Computed values

According to DFT-LDA, silicon disulfide (#194) has an atomic volume of 17.1 A^3/atom. In the lab, SiS2 (I-42d) shows a volume of 21.34 Å³/atom (diffraction).